AlO₄W (space group P2₁/c, monoclinic) / HSE / cell volume per atom 10.1 Å3/atom [experiment: AlO4W (C2/m): volume = 9.78 Å³/atom (diffraction)]
OSrTeZn (space group P6₃mc, hexagonal), -1.5% biaxial strain parallel to (101̄0) / MACE-MPA-0 (machine-learned potential) / cell volume per atom 23.5 Å3/atom